Simulation summary

With PET-OMAD-S (machine-learned potential), we obtain for MgCdSTe (R3m) (+1% biaxial strain in the (0001) plane) a volume of 28.6 Å³/atom.
With PBEsol, we obtain for MoNi4 (No. 87) a phonon-limited resistivity at 300 K of 31.9 μΩ cm. In the lab, it shows a resistivity of 48 μΩ cm (298 K).
Calculations on RbZnCdBO3Cl2 (No. 146) with vdW-DF3-opt1 yield a volume of 22.7 Å³/atom.
With PBEsol, we obtain for Sc2RuFe (No. 123) a lowest optical phonon at the zone centre (negative if imaginary) of 149.9 cm⁻¹.
Calculations on ZrRuFeSi (No. 216) with AM05 yield a calculated smallest direct gap of 0.298 eV.
Calculations on TaGeSe2 (No. 187) with HISS yield a volume of 21.7 Å³/atom.
With optB86b-vdW, we obtain for CaZn3SeTe3 (No. 160) a volume of 30.4 Å³/atom.
With PBEsol, we obtain for Sc2MgZn (No. 123) an elastic constant C33 of 65.80 GPa, an elastic constant C44 of 64.38 GPa, a Drude plasma energy (mean over directions) of 2.917 eV, a Drude plasma energy (in the basal plane) of 2.600 eV, a Drude plasma energy (along c) of 3.464 eV and a resistivity times mean free path, ρλ (mean over directions) of 15.38 10⁻¹⁶ Ω m².
Calculations on RbLiSO4 (No. 216) with vdW-DF2 yield a mean electron mass of 0.60 m_e.
With HSE06, we obtain for Sc3Zn2Ga (No. 164) ((0001) plane strained biaxially by +0.8%) a density of states within about 0.2 eV of the Fermi level of 0.506 states/eV per atom, an energy relative to the unstrained cell of 1.678 meV/atom and a mean in-plane stress, positive in tension of 1.616 GPa.
With r²SCAN, we obtain for KNaSrSn (No. 216) a hole mass (harmonic mean over directions) of 0.393 m_e.
Calculations on fluorite-type CoSi2 (No. 225) with r²SCAN yield a lattice constant a of 5.315 Å, a density of 5.092 g/cm³, a mean distance to the nearest neighbour of 2.301 Å, a shortest distance from Si to its first shell of neighbours of 2.301 Å and a longest distance from Si to its first shell of neighbours of 2.301 Å. In experiments on CoSi2 (Fm-3m), a = 5.376 Å (fluorite type) and the density is 4.9 g/cm³ (300 K).
Calculations on RuGa2Al6 (No. 189) with TM yield a volume of 15.6 Å³/atom.
With LAK, we obtain for Mg2AuAg (Fm-3m) (started as I4/mmm) a volume of 18.4 Å³/atom.
Calculations on Pd2Fe7 (No. 162) (constrained to the Co2Fe7 lattice) with PBEsol+DMFT yield a largest lasting moment of a d shell in the paramagnet of 0.909 μB, a largest instantaneous moment of a d shell of 1.991 μB and a mass enhancement of the quasiparticles of 1.921.
Calculations on LiCuP2 (No. 12) with r2SCAN-L (remark: doubtful: the gap is so narrow that the bands may be inverted) yield a mean electron mass of 0.30 m_e.
With PBEsol, we obtain for ScIn5N6 (No. 156) an elastic constant C33 of 203.0 GPa, an elastic constant C44 of 47.96 GPa, a Poisson's ratio (Hill average) of 0.332, a longitudinal speed of sound in a polycrystal of 5.700 km/s, a transverse speed of sound in a polycrystal of 2.860 km/s and an elastic Debye temperature of 385.2 K.
Calculations on SrPbS2 (P4/mmm) with r²SCAN yield a calculated smallest direct gap of 1.102 eV.
Calculations on orthorhombic Sb2Se3 ((010) plane strained biaxially by -2%) with r2SCAN+D3(BJ) yield a lowest optical phonon at the zone centre (negative if imaginary) of 19.17 cm⁻¹.
Calculations on Nb5Mo3 (P4/mmm) (at 1.5 GPa) with WC yield a density of states within about 0.2 eV of the Fermi level of 0.760 states/eV per atom.
With MACE-MPA-0 (machine-learned potential), we obtain for HfAu4 (No. 87) a lowest optical phonon at the zone centre (negative if imaginary) of 64.10 cm⁻¹.
With HSE06, we obtain for Mg4Sc4ZnAg (No. 65) a volume of 21.9 Å³/atom.
Calculations on BaCaSn2Te4 (No. 10) with HSE06 (remark: doubtful: it includes the strain energy of another functional's geometry) yield an energy of formation of -1.03 eV/atom.
Calculations on BaAlIn2Ge (No. 44) with PBEsol yield an energy of formation of -0.32 eV/atom.
With r2SCAN+SOC, we obtain for A15 Nb3Bi a volume of 19.2 Å³/atom.
With PET-OMat-S (machine-learned potential), we obtain for CdO (No. 216) a volume of 17.1 Å³/atom. Measurements on CdO (Fm-3m) find a volume of 12.94 Å³/atom (diffraction).
With r²SCAN, we obtain for Ba2Ru (No. 186) an energy of formation of 0.50 eV/atom.
With PBEsol, we obtain for Sr3AsBi (No. 59) a volume of 35.2 Å³/atom.
With PBEsol+DMFT, we obtain for Mn3Si2Al (No. 65) (constrained to the Mn3Ga2Al lattice) a largest lasting moment of a d shell in the paramagnet of 2.506 μB and a largest instantaneous moment of a d shell of 2.930 μB.
With PBEsol, we obtain for Lu2Sc4Bi3Te3 (No. 12) a density of states within about 0.4 eV of the Fermi level of 0.526 states/eV per atom, a highest zone-centre vibration of the computed cell of 202.1 cm⁻¹ and an energy of mixing from Sc2BiTe and Lu2BiTe in the R-3m structure of 1.529 meV/atom.
Calculations on VS2 (No. 166) (under biaxial strain of +1.6% in the (0001) plane, other dimensions fixed) with TM yield a net moment of 0.23 μB/atom.
With DD-RSH-CAM, we obtain for MgNaAgSnS4 (No. 82) (uniaxially strained by +1.6% along [001]) a calculated band gap of 3.35 eV.